First-principles data

compound  symmetry  system  functional  remark  result  lab value
monoclinic Cd₄S₂SeTe  No. 6  pressure: 1 GPa  GGA-PBEsol  -  volume 27.3 Å³/atom  -
monoclinic Na₃LiFe₄O₈  No. 12  -  r²SCAN  -  net moment 0.00 μB/atom  -
trigonal PbSbAsO₆  No. 163  under biaxial strain of +1.2% in the (0001) plane  GGA-PBEsol  -  mean electron mass 0.37 m_e  -
rhombohedral K₂TaNbO₆  No. 160  pressure: 4 GPa  GGA-PBEsol  -  volume 12.4 Å³/atom  -
SnBrI  P3m1  on the lattice of PbBrI  LDA  -  elastic constant C33 18.80 GPa; elastic constant C44 8.16 GPa  -
hexagonal GeSi₂C₃  No. 186  with the lattice vectors of SnSi₂C₃  GGA-PBEsol  -  shear modulus (Hill average) 149.9 GPa; Young's modulus (Hill average) 323.5 GPa; elastic constant C11 347.9 GPa; elastic constant C12 38.31 GPa; elastic constant C13 3.49 GPa  -
GaTe  P63mc  -  PBE+D3  -  volume 31.0 Å³/atom  GaTe (C2/m): volume = 29.94 Å³/atom (diffraction)
monoclinic NiSbS₄  No. 10  -  PET-OMat-S (machine-learned potential)  doubtful: it relaxed to a cell whose proportions differ from the given one's by over 8%; without LO-TO splitting  top optical phonon 322 cm-1  -